Computed values

Calculations on Co2PtNi in No. 139 ((100) in-plane biaxial strain of -1%) with r²SCAN yield a lattice parameter c of 7.389 Å, a mass density of 12.89 g/cm3, a mean nearest-neighbor separation of 2.546 Å, a minimum first-shell coordination distance d_min of Ni of 2.546 Å, a distance from Ni to its farthest first-shell neighbor of 2.599 Å and a strain along the (100) plane normal of 1.446 %. With r²SCAN, we obtain for NaLi2AuI4 in No. 121 (remark: doubtful: two programs disagree under PBEsol) a lattice parameter c of 13.07 Å. As measured, unstrained TaB2 (P6/mmm) has a density of 12.5 g/cm³. As measured, unstrained TaB2 (hexagonal, P6/mmm) has c = 3.249 Å. Calculations on AlB2-type TaB2 in P6/mmm (-1.2% biaxial strain in the (10-10) plane) with r²SCAN yield a lattice parameter c of 3.272 Å, a mass density of 12.52 g/cm3, a mean nearest-neighbor separation of 1.982 Å, a minimum first-shell coordination distance d_min of Ta of 2.411 Å, a distance from Ta to its farthest first-shell neighbor of 2.428 Å and a strain along the (10-10) plane normal of 0.696 %. With HSE06, we obtain for K2CaCdSb2 in No. 115 (uniaxially strained by -1.2% along [100]) a lattice parameter c of 8.445 Å, a mass density of 3.771 g/cm3, a mean nearest-neighbor separation of 3.254 Å, a minimum first-shell coordination distance d_min of K of 3.653 Å, a distance from K to its farthest first-shell neighbor of 3.913 Å and a ⟨ε⊥⟩ of 0.264 %. With r²SCAN, we obtain for CsHgBiF6 in No. 149 (remark: doubtful: two programs disagree under PBEsol) a lattice parameter c of 6.140 Å. When unstrained PbTiO3 (tetragonal, P4mm) is measured, a = 3.904, c = 4.151 Å. Calculations on tetragonal PbTiO3 in No. 99 ((110) in-plane biaxial strain of +2%) with r²SCAN (remark: doubtful: two programs disagree under PBEsol) yield a lattice parameter c of 4.576 Å. With r2SCAN+D3(BJ), we obtain for SiSbH in No. 156 (remark: doubtful: two programs disagree under rev-vdW-DF2) a lattice parameter c of 5.046 Å. In experiments on unstrained LiNbO3 (R-3), a = 5.212, c = 14.356 Å (powder, Powder X-ray Rietveld refinement). In experiments on unstrained LiNbO3 (trigonal, R3c), the density is 4.64 g/cm³ (X-ray density). Calculations on ilmenite LiNbO3 ((11-20) in-plane biaxial strain of -2%) with HSE06 yield a lattice parameter c of 14.00 Å, a mass density of 4.532 g/cm3, a mean nearest-neighbor separation of 1.915 Å, a minimum first-shell coordination distance d_min of O of 1.867 Å, a distance from O to its farthest first-shell neighbor of 2.280 Å and a strain along the (11-20) plane normal of 1.220 %. Calculations on Co2NbSi2 in No. 139 ((100) in-plane biaxial strain of +2.4%) with r²SCAN yield a lattice parameter c of 9.936 Å, a mass density of 6.859 g/cm3, a mean nearest-neighbor separation of 2.331 Å, a minimum first-shell coordination distance d_min of Si of 2.210 Å, a distance from Si to its farthest first-shell neighbor of 2.367 Å and a strain along the (100) plane normal of -1.934 %. With HSE06, we obtain for KIF2 in No. 194 ((10-10) in-plane biaxial strain of -3%) a lattice parameter c of 12.24 Å, a mass density of 3.273 g/cm3, a mean nearest-neighbor separation of 2.248 Å, a minimum first-shell coordination distance d_min of K of 2.709 Å, a distance from K to its farthest first-shell neighbor of 2.774 Å and a strain along the (10-10) plane normal of 2.914 %. With r²SCAN, we obtain for FeCo2AlC in P4/mmm (-1% biaxial strain in the (100) plane) a lattice parameter c of 3.687 Å, a mass density of 6.808 g/cm3, a mean nearest-neighbor separation of 2.012 Å, a minimum first-shell coordination distance d_min of Co of 1.861 Å, a distance from Co to its farthest first-shell neighbor of 1.890 Å and a strain along the (100) plane normal of 0.559 %. With r²SCAN, we obtain for MgZnO2 in No. 187 ((10-10) in-plane biaxial strain of +1%) a lattice parameter c of 4.319 Å, a mass density of 4.494 g/cm3, a mean nearest-neighbor separation of 2.001 Å, a minimum first-shell coordination distance d_min of Mg of 2.000 Å, a distance from Mg to its farthest first-shell neighbor of 2.159 Å and a strain along the (10-10) plane normal of -1.235 %. Calculations on HgCu4 in No. 87 (uniaxially strained by -2% along [110]) with r²SCAN yield a lattice parameter c of 3.747 Å, a mass density of 11.37 g/cm3, a mean nearest-neighbor separation of 2.543 Å, a minimum first-shell coordination distance d_min of Cu of 2.507 Å, a distance from Cu to its farthest first-shell neighbor of 2.780 Å and a ⟨ε⊥⟩ of 0.911 %. With r²SCAN, we obtain for InBSb2 in P-4m2 (+2% uniaxial strain along [100]) a lattice parameter c of 12.19 Å, a mass density of 5.881 g/cm3, a mean nearest-neighbor separation of 2.525 Å, a minimum first-shell coordination distance d_min of B of 2.378 Å, a distance from B to its farthest first-shell neighbor of 2.415 Å and a ⟨ε⊥⟩ of -0.542 %. With r²SCAN, we obtain for Pb3Sn2S4Se in No. 160 ((0001) in-plane biaxial strain of +1.6%) (remark: doubtful: the cell's symmetry or starting geometry may have kept it from a lower structure) a lattice parameter c of 50.76 Å. Calculations on LuNi2Si2 in No. 139 (uniaxially strained by +1% along [100]) with r²SCAN yield a lattice parameter c of 9.411 Å, a mass density of 8.079 g/cm3, a mean nearest-neighbor separation of 2.415 Å, a minimum first-shell coordination distance d_min of Lu of 3.003 Å, a distance from Lu to its farthest first-shell neighbor of 3.069 Å and a ⟨ε⊥⟩ of -0.248 %.